Calculated properties

Ru2B3 in P63/mmc, +2.25% shear strain between [11-20] and [0001] by PET-OMat-S (machine-learned potential) => elastic strain energy 2.935 meV atom⁻¹, stress in shear 4.360 GPa
Ti₃Sn in Pm3̄m, #221, +3.38% shear, axes [110] and [001] by AM05 => DOS within ~0.2 eV of E_F 1.504 states/eV per atom, elastic strain energy 5.845 meV atom⁻¹, stress in shear 3.179 GPa
Rb₃RhH₆ in Fm3̄m, #225, at 1.5 GPa by HSE06 => m_e* 0.53 mₑ
Co₃Pb₂Al in I4/mmm, #139 by EV93 => DOS within ~0.4 eV of E_F 0.563 states/eV per atom, spin polarization near the Fermi level -20.09 %, maximum spin magnetic moment on a single atom 0.850 μB
Sc₄AuAg₂Al in R3̄m, #166 by PET-OMAD-S (machine-learned potential) => lowest zone-center optical phonon frequency (negative if imaginary) 47.03 cm⁻¹
SnPt₂S₃Se₃ in P3m1, #156 by r²SCAN+D3(BJ) => incompressibility 45 GPa
ZrMoSnSe₆ in P3m1, #156 by r²SCAN+rVV10 => cell volume per atom 24.1 A^3/atom
Ba₂LaNbO₆ in C2/m, #12, +1.5% axial strain in the [010] direction by r2SCAN => cell volume per atom 16.3 A^3/atom; vs experimental value: unstrained Ba2LaNbO6 (C2/m): volume = 16.10 Å³/atom (diffraction)
NbSi₂O₆ in P3̄1m, #162, +1.5% axial strain in the [0001] direction by SCAN+rVV10 => DOS within ~0.2 eV of E_F 0.646 states/eV per atom, elastic strain energy 2.084 meV atom⁻¹, axial stress under uniaxial loading (tensile positive) 4.914 GPa
ordered InP₀.₂₅Sb₀.₇₅ in R3m, #160, -2.25% axial strain in the [0001] direction by rMS-RPBEl => DOS within ~0.2 eV of E_F 0.048 states/eV per atom
HfTaV₂O₆ in R3, #146, at 20 GPa by v2-sregTM => DOS within ~0.2 eV of E_F 0.345 states/eV per atom, spin polarization near the Fermi level 55.33 %, maximum spin magnetic moment on a single atom 2.125 μB
TlSeS in P2₁/c, #14, at 3 GPa by HSE12s => calculated bandgap energy 0.80 eV
MgLi2SiS4 in I-42m by r²SCAN-L => calculated bandgap energy 3.52 eV
RePtS₃Se in P3m1, #156 by rVV10 (remark: without LO-TO splitting) => highest phonon wavenumber at q = 0 (without LO–TO splitting) 323 cm⁻¹
C₉H₉NO₂ in P1̄, #2, under biaxial strain of +2.4% in the (001) plane, other dimensions fixed by HSE06+D3 => calculated bandgap energy 4.15 eV
MnRuSi2 in P21 by PET-OMat-S (machine-learned potential) (remark: without LO-TO splitting) => highest phonon wavenumber at q = 0 (without LO–TO splitting) 446 cm⁻¹